First-principles data

When Fe6CoPt2Rh (P4mm) is calculated with PBEsol, the V/N is 12.3 A^3/atom.
When AlZr12Si5C6 (P-62m) is calculated with PET-OMAD-S (machine-learned potential), the V/N is 15.9 A^3/atom.
When TiHfP (P-62m) (uniaxially strained by -0.5% along [11-20]) is calculated with PBEsol, the V/N is 15.6 A^3/atom.
When Sn4Si9C (Cm) (+0.8% uniaxial strain along [001]) is calculated with GFN1-xTB (tight binding), the V/N is 21.2 A^3/atom.
When VHfO4 (C2/m) ((001) in-plane biaxial strain of +1.6%) is calculated with HSE06, the V/N is 13.1 A^3/atom.
When CoPS (Pmn21) is calculated with WC, the V/N is 13.2 A^3/atom.
We ran r2SCAN+rVV10 on TaPtF6 (C2/m) and found that its V/N is 14.4 A^3/atom.
When GeSi4 (Imm2) is calculated with GFN1-xTB (tight binding), the V/N is 22.4 A^3/atom.
We ran optB88-vdW on MnCaO3 (Pm-3m) (remark: not the ground state) and found that its V/N is 10.6 A^3/atom.
When V2CTe (P63/mmc) is calculated with HSE12s, the V/N is 13.5 A^3/atom.
We ran r²SCAN on PtIrCo6 (P4/mmm) and found that its V/N is 12.1 A^3/atom.
We ran PBEsol on MnCo4Fe (P6/mmm) and found that its V/N is 10.9 A^3/atom.
We ran PBEsol on CoFe4Sb4 (I4/m) and found that its V/N is 17.2 A^3/atom.
We ran r²SCAN on SnCd3Se3Te (Amm2) and found that its V/N is 25.3 A^3/atom.
We ran SCAN on NiCo3Fe4 (Pmmm) and found that its V/N is 11.2 A^3/atom.
When Hf2FeSi2 (Immm) is calculated with SevenNet-0 (machine-learned potential), the V/N is 15.7 A^3/atom.
We ran rev-vdW-DF2 on PbS3 (P21/m) (external pressure of 6 GPa) and found that its V/N is 21.2 A^3/atom.
We ran r2SCAN+D3(BJ) on SbTeSe4 (C2/c) ((001) in-plane biaxial strain of +0.75%) and found that its V/N is 27.1 A^3/atom.
When PdCsC2N2Br (I4/mmm) (external pressure of 8 GPa) is calculated with PET-OMAD-S (machine-learned potential), the V/N is 19.3 A^3/atom.
When cubic Laves phase W2Hf is calculated with PBEsol, the V/N is 17.9 A^3/atom. Experimentally, it has a volume of 18.28 Å³/atom (diffraction).
When HgPdCs2Br6 (I4/mmm) (uniaxially strained by -3% along [100]) is calculated with HSE06, the V/N is 36.3 A^3/atom.
When PtV5Nb3 (Imm2) is calculated with r²SCAN, the V/N is 15.1 A^3/atom.
We ran GFN1-xTB (tight binding) on In4NAs3 (P3m1) (uniaxially strained by +2% along [0001]) and found that its V/N is 24.9 A^3/atom.
When AlCoFe2C (P4/mmm) (external pressure of 6 GPa) is calculated with r²SCAN (remark: doubtful), the V/N is 10.5 A^3/atom.
When SnCaCs2O4 (P1) is calculated with r²SCAN, the V/N is 17.7 A^3/atom.
When CdSiAs2 (Cm) is calculated with PET-OMat-S (machine-learned potential), the V/N is 25.8 A^3/atom.
When α-AgGaO2 (R-3m) (+0.75% biaxial strain in the (0001) plane) is calculated with r²SCAN, the V/N is 12.2 A^3/atom. In the lab, unstrained AgGaO2 (Pna21) shows a volume of 13.59 Å³/atom (293 K, diffraction).
We ran PBEsol on Rb2CoF6 (Fm-3m) (-2.4% uniaxial strain along [001]) (remark: doubtful) and found that its V/N is 16.5 A^3/atom. Measurements on unstrained Rb2CoF6 (Fm-3m) find a volume of 16.82 Å³/atom (diffraction).
When zinc-blende HgSe (F-43m) is calculated with Stillinger-Weber (force field), the V/N is 28.1 A^3/atom. Experimentally, it has a volume of 28.07 Å³/atom (diffraction).
When In3Pd2Y3 (P-62m) ((0001) in-plane biaxial strain of -1.6%) is calculated with r²SCAN, the V/N is 23.1 A^3/atom.
We ran MACE-MPA-0 (machine-learned potential) on Ni2Fe3 (P4/mmm) (uniaxially strained by +0.8% along [100]) and found that its V/N is 11.6 A^3/atom.
We ran SevenNet-l3i5 (machine-learned potential) on In2CuAg3 (Amm2) and found that its V/N is 18.6 A^3/atom.